Calculated properties

Within r2SCAN, SrRh6Sn3As (space group P-6m2) is found to have an atomic volume of 17.8 Å³/atom.
Within PBEsol, monoclinic Fe2Pt (space group C2/m, no. 12) (at 3 gigapascals) is found to have a unit-cell parameter a of 8.924 Å, a b of 2.756 Å, a lattice parameter c of 6.592 Å, a density of 13.45 g/cm3, a mean nearest-neighbour (NN) spacing of 2.481 Å and a distance from iron to the closest atom in its first coordination shell of 2.420 Å.
Y2ScGaN4 (space group C2/m) was studied in LDA, where its electron effective mass equals 0.26 m_e.
triclinic C14H14Cl2HgN2O (space group P-1, no. 2) was studied in rVV10 (remark: doubtful: the cell isn't fully relaxed), where its atomic volume equals 10.8 Å³/atom. Experimentally, it has a volume of 11.55 Å³/atom (293 K, diffraction).
Within HSE06+D3, monoclinic C7H7NO2S4 (space group P2_1/c, no. 14) is found to have an atomic volume of 12.2 Å³/atom. Experimentally, it has a volume of 11.97 Å³/atom (100 K, diffraction).
Within r²SCAN+rVV10, monoclinic Mo2Pt2Se5Te3 (space group Pm, no. 6) (using the Hf2Pt2Se5Te3 cell parameters) is found to have a magnetization M of 0.18 μB/atom.
Within HSE06, trigonal MgCo2F6 (space group P-31m, no. 162) is found to have a magnetization M of 0.67 μB/atom.
trigonal Rh4NiCu5 (space group P3m1, no. 156) (+1% equibiaxial strain in (0001)) was studied in HSE06, where its magnetization M equals 0.21 μB/atom.
BeZn3TeS3 (space group Imm2) (Cm order with 42% unlike pairs) was studied in LDA+U, where its m_h* (harmonic average over directions) equals 0.340 m_e and its relative energy vs. R3m ordering equals 9.553 meV per atom.
monoclinic MgCdZn4Se6 (space group Cm, no. 8) was studied in PBEsol, where its m_h* (harmonic average over directions) equals 0.293 m_e.
Within MACE-MPA-0 (machine-learned potential), trigonal Na2Nb2Se3O (space group P3m1, no. 156) is found to have an atomic volume of 18.5 Å³/atom.
Within LAK, argyrodite Li6PSe5Cl is found to have an atomic volume of 24.3 Å³/atom.
triclinic C6H8Al2O4 (space group P-1, no. 2) (at 6 gigapascals) was studied in LC-ωPBE, where its calculated smallest direct gap equals 9.433 eV.
monoclinic SnVS3Se (space group Pm, no. 6) was studied in HSE06, where its magnetization M equals 0.17 μB/atom.
tetragonal W3Ru4Ti (space group I4/mmm, no. 139) was studied in HSE06, where its bulk modulus K equals 305 GPa.
Within PBEsol, orthorhombic indium oxide (space group Cmc2_1, no. 36) ((001) biaxial strain, ε_∥ = +3%, ε_⊥ = 0) is found to have a calculated E_gap of 0.94 eV. When unstrained In2O3 (cubic, Ia-3) is measured, the band gap is 2.8 eV.
Within PBEsol, Ba2MnZn2As2O2 (space group I4/mmm) (spins alternating (110) planes) is found to have an atomic volume of 18.6 Å³/atom.
monoclinic Cs2SnIClBr2 (space group Pm, no. 6) was studied in PET-OMat-S (machine-learned potential) (remark: without LO-TO splitting), where its highest phonon wavenumber at q = 0 (without LO–TO splitting) equals 171 cm^-1.
orthorhombic Ti2MoGe2Si4 (space group C222, no. 21) was studied in PET-OMAD-S (machine-learned potential), where its E_form equals -0.55 eV atom⁻¹.
monoclinic Ga5Al3As8 (space group Cm, no. 8) (at 2 gigapascals) was studied in r2SCAN, where its calculated E_gap equals 1.39 eV.
NaYCl2Br2 (space group R3m) was studied in r2SCAN, where its electron effective mass equals 1.70 m_e.
Within HSE06, trigonal SrGaSiH (space group P3m1, no. 156) ((10-10) biaxial strain, ε_∥ = +2.4%, ε_⊥ = 0) is found to have a calculated E_gap of 0.93 eV.
orthorhombic Ga2In2P3As (space group Cmm2, no. 35) (Cmm2 configuration) was studied in optB88-vdW, where its calculated E_gap equals 0.61 eV.
cubic lanthanum phosphide (space group Pm-3m, no. 221) was studied in r2SCAN, where its density of electronic states g(E) within roughly 0.2 eV on either side of the Fermi level equals 0.264 states/eV per atom.